Computed values

HSE06 predicts that rhombohedral O2 Ti3 (space group R3̄c, no. 167) has a calculated electronic band gap of 0.00 eV.
HSE06 gives USiO4 (space group I41/amd) a calculated electronic band gap of 3.15 eV.
r2SCAN predicts that orthorhombic Ca1 Ga3 Ni2 (space group Cmcm, no. 63) has a calculated electronic band gap of 0.00 eV.
HSE06 gives In2ZrBr2Cl4 (space group C2/m) a calculated electronic band gap of 3.08 eV.
HSE06 gives SrIrO4 (space group C2/c) a calculated electronic band gap of 1.92 eV.
HSE06 predicts that trigonal Ca10 O24 P6 S1 (space group P3̄, no. 147) has a calculated electronic band gap of 5.20 eV.
r2SCAN predicts that rhombohedral Ca2 La1 Mg9 (space group R3̄m, no. 166) has a calculated electronic band gap of 0.00 eV.
GW (G₀W₀@r2SCAN) gives Sr3WO6 (space group C2/m) a calculated electronic band gap of 4.97 eV.
HSE06 gives monoclinic Ca1 S4 Sb2 (space group C2, no. 5) a calculated electronic band gap of 2.14 eV.
GW (G₀W₀@r2SCAN) predicts that collinsite (Ca₂Mg(PO₄)₂·2H₂O) has a calculated electronic band gap of 9.00 eV.
In the lab, Ag2 Ge1 S3 (Cmc21) shows an optical gap of 2.04 eV (extrapolated as for an indirect gap, at an unstated temperature, by diffuse reflectance, on a polycrystalline sample). HSE06 gives monoclinic Ag2 Ge1 S3 (space group P2₁/c, no. 14) a calculated electronic band gap of 2.02 eV.
r2SCAN gives BaNi3Si2 (space group P63/mmc) a calculated electronic band gap of 0.00 eV.
As measured, BaAl2O4 (P63) has an optical gap of 6.5 eV (roughly, at 10 K, by ultraviolet excitation spectroscopy, on a powder). HSE06 gives orthorhombic BaAl₂O₄ (barium aluminate) (space group P2₁2₁2₁, no. 19) a calculated electronic band gap of 5.74 eV.
HSE06 gives triclinic Ag2 Ba1 Se6 Te2 (space group P1̄, no. 2) a calculated electronic band gap of 1.07 eV.
HSE06 gives tetragonal Ba3 Cl2 O5 Yb2 (space group I4/mmm, no. 139) a calculated electronic band gap of 4.91 eV.
r2SCAN gives Ba3In2O4S2 (space group I4/mmm) a calculated electronic band gap of 0.72 eV.
HSE06 predicts that orthorhombic Ag1 Ba1 Se3 Tm1 (space group Cmcm, no. 63) (remark: 4f levels left out) has a calculated electronic band gap of 2.04 eV.
HSE06 predicts that hexagonal Ge1 Sc2 Te1 (space group P6₃/mmc, no. 194) has a calculated electronic band gap of 0.00 eV.
HSE06 predicts that orthorhombic Li1 O2 Ru1 (space group Pnnm, no. 58) has a calculated electronic band gap of 0.00 eV.
r2SCAN gives NaMn2Cr3S8 (space group R3m) a calculated electronic band gap of 0.11 eV.
r2SCAN gives orthorhombic B1 Ni3 Sr1 (space group Imma, no. 74) a calculated electronic band gap of 0.00 eV.
HSE06 gives TlPaCl6 (space group R-3) a calculated electronic band gap of 3.64 eV.
HSE06 gives tetragonal Ba2 F1 Mn1 O3 (space group P4/nmm, no. 129) a calculated electronic band gap of 0.61 eV.
HSE06 gives monoclinic Ge2 Mn1 S6 Sr1 (space group C2/c, no. 15) a calculated electronic band gap of 2.86 eV.
HSE06 gives orthorhombic Ca1 Ga2 Te4 (space group Cccm, no. 66) a calculated electronic band gap of 0.94 eV.
HSE06 predicts that rhombohedral F6 Ir1 Na1 (space group R3̄, no. 148) has a calculated electronic band gap of 1.99 eV.
HSE06 gives orthorhombic Co1 Cu2 Ho1 O7 Ra2 (space group Pmmm, no. 47) (remark: 4f levels left out) a calculated electronic band gap of 1.70 eV.
As measured, MnO2 (I4/m) has a band gap of 1.3 eV (α). HSE06 gives hollandite-type manganese dioxide a calculated electronic band gap of 3.03 eV.
HSE06 gives rhombohedral Ag1 Co1 Se2 (space group R3m, no. 160) a calculated electronic band gap of 0.75 eV.
HSE06 gives MoO(PO4) (space group Cc) a calculated electronic band gap of 2.30 eV.
HSE06 predicts that orthorhombic Au1 La1 S3 Sr1 (space group Cmcm, no. 63) has a calculated electronic band gap of 2.52 eV.
HSE06 predicts that BaMn2(PO4)2 (space group R-3) has a calculated electronic band gap of 5.67 eV.